Simulation summary

Task: estimate the OFR2 result for Bi substituting for Se (site 3 of 7) in TiMo3Se7Te in P1 (1 in 14).
Answer: N(E) within ~0.4 eV of E_F 0.537 states/eV per atom

Q: What does r²SCAN+rVV10 give for fct PtCo?
A: The N(E) within ~0.4 eV of E_F is 0.845 states/eV per atom, the DOS spin polarization near E_F is -63.58 % and the maximum local spin moment is 2.149 Bohr magnetons.
In the lab, PtCo (P4/mmm) shows an ordered moment of 1.7 μB (for Co, on a powder).

Task: estimate the PBEsol result for a neutral palladium vacancy defect in PdCoSi in P4/nmm, tetragonal (24 atoms per supercell).
Answer: N(E) within ~0.4 eV of E_F 0.907 states/eV per atom

Task: estimate the HSE06 result for chalcopyrite silver indium selenide(110) (d_slab = 10.7 Å).
Answer: CBM depth below vacuum 4.39 eV

Task: estimate the r2SCAN result for Au₅Hf in Cmmm, orthorhombic.
Answer: formation energy per atom -0.27 eV per atom

Q: What does r2SCAN give for the (010) surface of CaNiAl in Pbcm (15.0 Å film)?
A: The N(E) within ~0.2 eV of E_F is 0.524 states/eV per atom.

Task: estimate the PBEsol result for zirconium-site niobium (11-fold site) in Zr₇Hf₂ in P-62m, hexagonal (1 of 21 replaced).
Answer: N(E) within ~0.4 eV of E_F 1.174 states/eV per atom

Task: estimate the r2SCAN result for SrPbSi in Pnma.
Answer: a-axis lattice constant 7.605 Å, b 4.603 Å, lattice parameter c 9.878 Å, crystallographic density D_x 6.203 g cm⁻³, mean nearest-neighbor separation 3.038 Å and average distance d_avg from Si to the 9 nearest atoms 3.237 Å

Q: What does HSE06 give for Sc2Zn3Ge in Fmmm?
A: The volume per atom is 17.4 Å3/atom.

Q: What does PET-OMAD-S (machine-learned potential) give for titanium-site niobium in Sn₃Ir₂Ti₃ in P-62m, hexagonal (1 of 9 replaced)?
A: The energy of substitution is 0.77 eV.

Q: What does SevenNet-l3i5 (machine-learned potential) give for Sc2SbS in R-3m?
A: The volume per atom is 21.5 Å3/atom.

Q: What does PET-OMat-S (machine-learned potential) give for SnMn₃ in P6₃/mmc, hexagonal?
A: The formation energy per atom is 0.08 eV per atom.

Q: What does r2SCAN give for the (100) surface of Cd2ZnSeTe2 in Cmc21 (13.2 Å film)?
A: The ionization energy is 5.67 eV.

Task: estimate the HISS result for Ge substituting for Al (site 2 of 5) in In3Al5N6P2 in P3m1 (1 in 15).
Answer: N(E) within ~0.4 eV of E_F 0.051 states/eV per atom

Q: What does HSE12 give for Bi₂HgSn₂ in P-1, triclinic?
A: The calculated band gap is 0.00 eV.

Q: What does LDA give for YCa₃(101) in P4/nmm, tetragonal (d_slab = 11.1 Å) (remark: doubtful: it includes the strain energy of another functional's geometry)?
A: The surface energy γ is 0.67 J m-2.

Task: estimate the LDA result for GaFeU in P-62m, hexagonal (remark: doubtful).
Answer: formation energy per atom -0.23 eV per atom

Task: estimate the optPBE-vdW result for a (11-20)-oriented slab of V₂AlC (vanadium aluminum carbide) (thickness ≈ 7 Å, indices referred to the ordered cell).
Answer: N(E) within ~0.2 eV of E_F 0.749 states/eV per atom

Q: What does HSE06 give for a neutral native iodine interstitial in CuSrO₆I in P312, trigonal (27 atoms per supercell) (remark: doubtful: two programs disagree under PBEsol)?
A: The calculated largest energy gap near the Fermi level is 3.631 eV, the calculated HOMO-LUMO energy gap ΔE_HL is 3.631 eV, the total magnetic moment per cell is 3 Bohr magnetons and the maximum local spin moment is 0.754 Bohr magnetons.

Task: estimate the HSE06 result for chalcopyrite silver aluminum sulfide.
Answer: formation energy per atom -0.89 eV per atom

Task: estimate the rVV10 result for a sheet of InGa3Se4 in Cm (1 layer) (remark: doubtful).
Answer: ionization energy 5.99 eV

Task: estimate the LDA result for NiCuLaGe₂(100) in P4/nmm, tetragonal (d_slab = 8.4 Å).
Answer: vacuum work function 4.17 eV

Task: estimate the LDA result for indium-site scandium in delafossite silver indium oxide (1 of 7 replaced) (remark: doubtful: it includes the strain energy of another functional's geometry).
Answer: energy of substitution -4.78 eV

Q: What does vdW-DF-C09 give for the (10-11) surface of Ti7Co6 in R-3m (12.5 Å film)?
A: The vacuum work function is 3.37 eV.

Q: What does r2SCAN give for AgCu₂Co₇ in Amm2, orthorhombic?
A: The average distance d_avg from Cu to the 10 nearest atoms is 2.531 Å.

Q: What does PBEsol+D3(BJ) give for a (010)-oriented slab of AlGa₂Mg₃ (film thickness ca. 7 Å, Miller indices {001} in the underlying tetragonal lattice, Cd substitution at the outermost Mg positions)?
A: The N(E) within ~0.2 eV of E_F is 0.452 states/eV per atom.

Task: estimate the r2SCAN result for a (001)-oriented surface of AmI₂ (americium(II) iodide) in P2₁/c, monoclinic (d_slab = 15.2 Å) (remark: doubtful: it includes the strain energy of another functional's geometry).
Answer: surface energy γ 0.31 J m-2

Q: What does r2SCAN give for SnMgSr(001) in Pnma, orthorhombic (d_slab = 13.1 Å)?
A: The ionization energy is 2.42 eV.

Task: estimate the r2SCAN result for Ga₂Sc₅Si in Fmmm, orthorhombic.
Answer: a-axis lattice constant 10.16 Å, b 10.16 Å and lattice parameter c 12.55 Å

Q: What does HSE06+D3 give for PtSe₂ (platinum diselenide) in R-3m, rhombohedral?
A: The calculated band gap is 0.90 eV.
Experiment gives PtSe2 (1T, P-3m1) a band gap of 0.62 eV (film, bilayer, scanning tunneling spectroscopy).

Q: What does r2SCAN give for a neutral copper-on-gallium antisite (3-fold site) in Ga₃Cu₂Zr₂ in P2₁/m, monoclinic (28 atoms per supercell)?
A: The N(E) within ~0.4 eV of E_F is 0.476 states/eV per atom.

Q: What does PET-OMat-S (machine-learned potential) give for Au₈Ge(110) in I4/mmm, tetragonal (d_slab = 12.3 Å)?
A: The surface energy γ is 0.80 J m-2.